Simulation summary

hafnium zirconium molybdenum sulfide HfZrMoS6 [P-31m] by MN15-L -> mean density of states in a window of roughly ±0.4 eV centred on EF 0.381 states/eV per atom
Mg2Ni10As3P [C2], +3% biaxial strain in the (010) plane, other dimensions held by WC -> mean density of states in a window of roughly ±0.4 eV centred on EF 0.687 states/eV per atom
scandium cobalt carbide ScCoC [P42/mmc], (100)-layered antiferromagnetic order by LDA -> mean density of states in a window of roughly ±0.4 eV centred on EF 0.687 states/eV per atom
PuMn2 [P63/mmc] by LDA (remark: doubtful) -> mean density of states in a window of roughly ±0.4 eV centred on EF 1.991 states/eV per atom, spin polarization near EF 41.52 %, highest spin moment of any atom 3.518 μB
Ca-Zn compound CaZn [Pm-3m] by HSE06 -> mean density of states in a window of roughly ±0.4 eV centred on EF 0.516 states/eV per atom
Hf4ZrTi3O4 [Cm] by r2SCAN -> mean density of states in a window of roughly ±0.4 eV centred on EF 0.307 states/eV per atom
lead scandium gold selenide PbScAuSe3 [P21/m], keeping the BaScAuSe3 lattice by r2SCAN -> mean density of states in a window of roughly ±0.4 eV centred on EF 0.160 states/eV per atom
vanadium niobium hafnium nitride V3NbHf2N6 [P3m1] by r2SCAN -> mean density of states in a window of roughly ±0.4 eV centred on EF 0.561 states/eV per atom
Pd3CoPtNi7 [Pmm2] by r2SCAN -> mean density of states in a window of roughly ±0.4 eV centred on EF 1.121 states/eV per atom, spin polarization near EF -73.10 %, highest spin moment of any atom 2.157 μB
Np-Ga compound NpGa3 [P4/mmm] by LDA (remark: not the ground state) -> mean density of states in a window of roughly ±0.4 eV centred on EF 1.821 states/eV per atom, highest spin moment of any atom 3.368 μB; vs experimental value: NpGa3 (Pm-3m): ordered moment 1.5 μB (for Np, Mössbauer spectroscopy)
Co-Pt-Pd compound CoPt2Pd5 [I4/mmm], FM state by PBEsol+SOC -> mean density of states in a window of roughly ±0.4 eV centred on EF 1.441 states/eV per atom, highest spin moment of any atom 2.132 μB, highest atom-resolved orbital moment mL in absolute value 0.148 μB
Mo-Rh-Co-Ni compound Mo4Rh8Co3Ni [Cm], +2% biaxial strain in (010), no Poisson relaxation by PBEsol -> mean density of states in a window of roughly ±0.4 eV centred on EF 0.866 states/eV per atom, spin polarization near EF -4.64 %, highest spin moment of any atom 0.862 μB, elastic strain energy 20.26 meV per atom, mean in-plane stress σ∥ (positive = tensile) 11.80 GPa
Fe8Zr2SiGe3 [Amm2], FM state by HSE06 -> mean density of states in a window of roughly ±0.4 eV centred on EF 0.372 states/eV per atom, spin polarization near EF -34.60 %, highest spin moment of any atom 3.087 μB
Ta-W-Co-Ni compound Ta2WCo5Ni4 [Pmm2] by vdW-DF-C09 -> mean density of states in a window of roughly ±0.4 eV centred on EF 0.632 states/eV per atom
Pd2Co13 [P-1] by PBEsol -> mean density of states in a window of roughly ±0.4 eV centred on EF 1.073 states/eV per atom, spin polarization near EF -62.25 %, highest spin moment of any atom 1.724 μB
ordered ScAs0.5Sb0.5 [R-3m] by PBEsol -> mean density of states in a window of roughly ±0.4 eV centred on EF 0.226 states/eV per atom